Calculated properties

Calculations on tetragonal Ga2GeTe (space group I-42d, tetragonal) (temperature: 300, carriers: holes, doping: 19) with r²SCAN's bands with HSE06+D3's correction to the gap (with spin-orbit coupling) yield a calculated E_gap with SO coupling of 1.11 eV.
Calculations on Hf3TiSi4O16 (space group P-4m2) with DFT-HSE06 yield a calculated E_gap with SO coupling of 4.23 eV, a theoretical density of 6.26 g/cm^3 and an energy above the convex hull of competing phases of 56 meV/atom.
Calculations on tetragonal CeHf3Zr4O16 (space group I-4m2, tetragonal) with DFT-HSE06 yield a calculated E_gap with SO coupling of 3.67 eV.
With DFT-HSE06, we obtain for LiAlW4Si7N16 (space group R3m) a calculated E_gap with SO coupling of 2.74 eV.
Calculations on tetragonal Tl2InGaTe4 (space group P4/nbm, tetragonal) (temperature: 600, carriers: electrons, doping: 19) with r²SCAN's bands with HSE06's correction to the gap (with spin-orbit coupling) yield a calculated E_gap with SO coupling of 0.81 eV. Measurements on Tl2InGaTe4 (alloy, I4/mcm) find a band gap of 0.88 eV (photocurrent spectrum).
With DFT-HSE06, we obtain for monoclinic LiMg11HgAu5Al6O24 (space group P2/m, monoclinic) a calculated E_gap with SO coupling of 1.79 eV.
Calculations on Ga4Ge3SiO8N4 (space group P2) (temperature: 300, bands: hse06, carriers: electrons, doping: 19) with derived from HSE06 and from r²SCAN's bands fitted to HSE06's (with spin-orbit coupling) yield a calculated E_gap with SO coupling of 4.01 eV.
Calculations on trigonal SnGe5O12 (space group P-31m, trigonal) with DFT-HSE06 yield a calculated E_gap with SO coupling of 3.32 eV.